DFT (PBE) run on paraelectric lithium niobate finished: cell volume per atom = 11.0 Å3/atom; vs measured: volume = 10.29 Å³/atom (diffraction)
SevenNet-l3i5+D3(BJ) (machine-learned potential) run on calcite-type strontium carbonate, +3% uniaxial strain along [1-100] finished: cell volume per atom = 14.6 Å3/atom; vs measured: unstrained SrCO3 (Pnma): volume = 12.84 Å³/atom (diffraction)
PET-MAD-S 1.6 (machine-learned potential) run on AgCu2Sn (Amm2), -0.75% biaxial strain in the (100) plane finished: cell volume per atom = 15.6 Å3/atom
MACE-MPA-0 (machine-learned potential) run on ZrTiBa2O6 (P4/mmm) finished: cell volume per atom = 14.3 Å3/atom
MACE-MPA-0 (machine-learned potential) run on VTa2N3 (P3) finished: cell volume per atom = 10.7 Å3/atom
DFT (PBE) run on Zr3N2O3 (Cmcm), at 6 GPa (remark: doubtful) finished: cell volume per atom = 14.0 Å3/atom
PET-OMAD-S (machine-learned potential) run on Ni2CoSi6 (I4/mmm), at 4.5 GPa finished: cell volume per atom = 12.4 Å3/atom
DFT (PBE) run on TaYSrBaO6 (F-43m) finished: cell volume per atom = 15.2 Å3/atom
DFT (PBE) run on Ni7Pt2Fe2Mn (Pmmm), -1% uniaxial strain along [001] finished: cell volume per atom = 12.1 Å3/atom
PET-OMAD-S (machine-learned potential) run on GeSi9C2 (Pm) finished: cell volume per atom = 16.2 Å3/atom
MACE-MPA-0 (machine-learned potential) run on IrPt2PdSi4 (Pm), -1.5% uniaxial strain along [001] finished: cell volume per atom = 14.9 Å3/atom
DFT (PBEsol) run on InKSe2 (P-4m2) finished: cell volume per atom = 34.3 Å3/atom; vs measured: InKSe2 (C2/c): volume = 31.17 Å³/atom (diffraction)
DFT (PBE) run on Ag5In3O4 (C2/m) finished: cell volume per atom = 20.4 Å3/atom
DFT (PBE) run on TaVS5 (Pmn21) finished: cell volume per atom = 30.5 Å3/atom
PET-MAD-S 1.6+D3(BJ) (machine-learned potential) run on Zr3BaO6 (R32), at 10 GPa finished: cell volume per atom = 12.9 Å3/atom
MACE-MPA-0 (machine-learned potential) run on Ti5Mo2C3N4 (Cm), +3% biaxial strain in the (001) plane finished: cell volume per atom = 10.3 Å3/atom
SevenNet-l3i5 (machine-learned potential) run on NiFe3 (Pm-3m) finished: cell volume per atom = 11.6 Å3/atom
r2SCAN meta-GGA run on Ge2Si (Cmcm) finished: cell volume per atom = 21.9 Å3/atom
DFT (PBEsol) run on W3GeSi5 (Fmm2), +1.5% biaxial strain in the (001) plane finished: cell volume per atom = 14.0 Å3/atom
PBE+D3(BJ) run on ZrMo2O8 (zirconium molybdate) (P-3m1), +0.75% biaxial strain in the (0001) plane finished: cell volume per atom = 15.9 Å3/atom; vs measured: unstrained ZrMo2O8 (C2/c): volume = 13.00 Å³/atom (diffraction)
DFT (PBE) run on NbTa2N3 (P-62m), -1% biaxial strain in the (0001) plane finished: cell volume per atom = 10.7 Å3/atom
CHGNet 0.3.0 (machine-learned potential) run on BiNbLi2O6 (R3), -1% biaxial strain in the (0001) plane finished: cell volume per atom = 12.6 Å3/atom
SevenNet-0 (machine-learned potential) run on α-sodium iridate finished: cell volume per atom = 11.8 Å3/atom
rev-vdW-DF2 run on tetragonal bismuth ferrite, +2% biaxial strain in the (001) plane finished: cell volume per atom = 13.3 Å3/atom; vs measured: unstrained BiFeO3 (R3c): volume = 12.40 Å³/atom (10 K, diffraction)